First-principles data

| Compound | Space group | Case | Theory | Remark | Result | measured |
|---|---|---|---|---|---|---|
| Cs1 Na1 O4 Os1 | I-4 | - | PBEsol | - | mean atomic volume 23.0 Å^3/atom | - |
| lithium fluoride | Fm-3m | (110) in-plane biaxial strain of +0.8% | LDA | - | mean atomic volume 7.8 Å^3/atom | unstrained LiF (Fm-3m): volume = 8.17 Å³/atom (diffraction) |
| In3Al2As2P3 | Imm2 | - | PBEsol | - | lowest zone-centre optic mode frequency (negative when imaginary) 45.15 cm-1; average lattice thermal conductivity at 300 K 15.02 W/m·K; isotropic average of the lattice thermal conductivity tensor at 300 K in the absence of isotopic disorder 15.04 W/m·K | - |
| Mg3 Se5 Zn2 | R-3m | - | HSE06 | - | heat of formation -1.05 eV atom⁻¹ | - |
| C5 N4 | R3c | - | LC-ωPBE | - | calculated band gap 13.70 eV | - |
| As1 La1 N1 Zn1 | R3m | - | MACE-MPA-0 (machine-learned potential) | doubtful: it relaxed to a cell whose proportions differ from the given one's by over 8% | heat of formation -0.75 eV atom⁻¹ | - |
| CdZrZn2 | P4/mmm | on the lattice of MgZrZn2 | HSE06 | - | calculated band gap 0.00 eV | - |
| Br4 Cs1 In2 Tl1 | P2/m | - | MS2 | - | calculated direct band gap 2.317 eV | - |
| Al1 B2 In1 P4 | Pmm2 | under 7.5 GPa pressure | HSE06 | - | lowest zone-centre optic mode frequency (negative when imaginary) 87.33 cm-1 | - |
| Ag1 Al1 Mo1 Nb1 | P4mm | - | MACE-MPA-0 (machine-learned potential) | without LO-TO splitting | highest optical phonon frequency at Γ 218 cm-1 | - |
| MgCd2HgSe4 | P3m1 | - | r2SCAN | - | heat of formation -0.81 eV atom⁻¹ | - |
| Hf1 Mo1 Rh1 Zr1 | P4mm | - | PBEsol | - | bulk modulus B0 180 GPa | - |
| Al3 Co2 Rh1 | P4/mmm | - | r²SCAN+rVV10 | - | electronic density of states near the Fermi level (within about 0.4 eV) 0.306 states/eV per atom; near-EF spin polarization 39.04 %; maximum site-projected spin moment 0.432 μ_B | - |
| Bi2 Ge2 S5 | P-3m1 | - | LDA | - | electron effective mass 0.21 m_0 | - |
| H3 K1 Na2 | Immm | - | r2SCAN | - | ρ 1.417 g cm⁻³; avg. NN distance rNN 2.383 angstrom; lattice constant a 3.688 angstrom; b lattice parameter 4.700 angstrom; c 11.91 angstrom; average distance from the K site to its 8 nearest neighbors 2.977 angstrom | - |
| Ti5 W1 | C2/m | - | r2SCAN | - | lowest zone-centre optic mode frequency (negative when imaginary) 57.41 cm-1 | - |
| rock-salt hafnium mononitride | Fm-3m | uniaxially strained by +2.4% along [111], zero transverse strain | PET-MAD-S 1.6 (machine-learned potential) | - | strain energy per atom 6.849 meV/atom; uniaxial tensile stress (negative in compression) 7.890 GPa | - |
| Nb1 Ru1 Ta1 W1 | F-43m | - | PBEsol | - | Poisson's ratio from the Hill-averaged bulk and shear moduli 0.302; aggregate compressional wave velocity VP 5.391 km/s; aggregate shear-wave velocity VS 2.870 km/s; θD from elastic constants 380.1 K | - |
| AuAgCl6 | R-3 | -1% biaxial strain in the (0001) plane | HSE06 | - | lattice constant a 6.325 angstrom; c 17.36 angstrom; ρ 4.287 g cm⁻³; avg. NN distance rNN 2.386 angstrom; d_min(Ag–first shell) 2.729 angstrom; longest Ag–X distance (X = first-shell neighbor) 2.729 angstrom | - |
| Bi1 Cu2 Li1 S4 | I-42m | - | PET-MAD-S 1.6 (machine-learned potential) | - | θD from elastic constants 235.8 K | - |
| RuIr | P3m1 | - | SevenNet-l3i5 (machine-learned potential) | - | mean atomic volume 14.2 Å^3/atom | - |
| 2H-tin(IV) sulfide | - | strained +2.25% in shear between [1-100] and [0001] | HSE06+D3(BJ) | - | calculated band gap 2.22 eV | unstrained SnS2 (hexagonal, P-3m1): band gap = 2.22 eV (300 K) |
| Ga1 In1 Mn1 Te4 | I-4 | - | PET-OMat-S (machine-learned potential) | not the ground state | mean atomic volume 34.0 Å^3/atom | - |
| Cd2 Ti1 | P6/mmm | - | PBEsol | - | magnetic moment per atom 0.04 Bohr magnetons per atom | - |